Computed values

We ran DFT (PBE) on K4ZrTe4 (space group P-421c) and found that its magnetic moment is 0.00 μB per atom.

We ran r2SCAN meta-GGA on TlHgF3 (space group Pnma) and found that its mass per unit volume is 8.57 g/cc, its energy above the convex hull of competing phases is 23 meV atom⁻¹ and its atomization energy per atom is 2.77 eV atom⁻¹.

When SrPd2Ge2 (space group I4/mmm) is calculated with r2SCAN meta-GGA, the shear modulus of elasticity is 34 GPa and the elastic modulus (E) is 91 GPa.

We ran r2SCAN meta-GGA on Ba3FeAuO4 (space group I4/mcm) and found that its maximum local magnetic moment is 3.62 Bohr magnetons, its μ_0M is 0.00 T and its energy gain of the FM state over the most stable alternative spin configuration is -5 meV per magnetic atom.

When TlAgTe (space group P2_1/m) is calculated with r2SCAN+rVV10, the magnetic moment is 0.00 μB per atom.

We ran r2SCAN meta-GGA on olivine lithium magnesium orthophosphate and found that its cell volume per atom is 10.0 Å³/atom. In the lab, LiMgPO4 (Pnma) shows a volume of 10.05 Å³/atom (diffraction).

When Be2As2O7 (space group R-3) is calculated with r2SCAN+rVV10, the magnetic moment is 0.00 μB per atom.

When plumbous iodide (space group C2/m) is calculated with DFT (PBE), the mass per unit volume is 5.23 g/cc, the energy above the convex hull of competing phases is 83 meV atom⁻¹ and the atomization energy per atom is 2.45 eV atom⁻¹. As measured, PbI2 (P-3m1) has a cohesive energy of 1.97 eV per atom. As measured, PbI2 (hexagonal, P-3m1) has a density of 6160 kg/m³ (298 K).

We ran GW (G₀W₀@r2SCAN) on IrTe2Cl (space group Pca2_1) (start: r²SCAN) and found that its calculated band gap is 1.87 eV.

We ran r2SCAN meta-GGA on Ti3Ru2PdSb3 (space group Imm2) and found that its mass per unit volume is 7.83 g/cc, its energy above the convex hull of competing phases is -22 meV atom⁻¹, its atomization energy per atom is 4.93 eV atom⁻¹ and its DOS at E_F is 0.94 per eV per atom.

We ran DFT (PBE) on α-quartz beryllium difluoride and found that its magnetic moment is 0.00 μB per atom.

When NaAlTe2 (space group I4/mcm) is calculated with HSE06 hybrid DFT, the calculated smallest direct gap is 2.06 eV.